DFT results

trigonal ZrReS3Te (space group P3m1) was studied in DFT (LDA), where its volume equals 20.1 Å³/atom.

Within DFT (PBEsol), monoclinic PdAu4 (space group C2/m) (-3% equibiaxial strain in (010)) is found to have a volume of 16.3 Å³/atom.

NbMoO5 (space group Amm2) was studied in PET-OMat-S (machine-learned potential), where its volume equals 14.1 Å³/atom.

Within rev-vdW-DF2, trigonal SnBi2Sb2Te7 (space group P3m1) (+2.4% equibiaxial strain in (0001)) is found to have a volume of 34.1 Å³/atom.

In experiments on TaVO5 (Pnma), the volume is 16.19 Å³/atom (diffraction). TaVO5 (space group Pmn21) was studied in r2SCAN+D3(BJ), where its volume equals 12.9 Å³/atom.

SnC (space group P63/mmc) was studied in optB86b-vdW, where its volume equals 22.7 Å³/atom.

Pb2NbSnO6 (space group Pmm2) was studied in DFT (PBEsol), where its volume equals 13.8 Å³/atom.

Measurements on SiC (R3m) find a volume of 10.35 Å³/atom (diffraction). SiC (space group Cm) was studied in DFT (r2SCAN), where its volume equals 11.0 Å³/atom.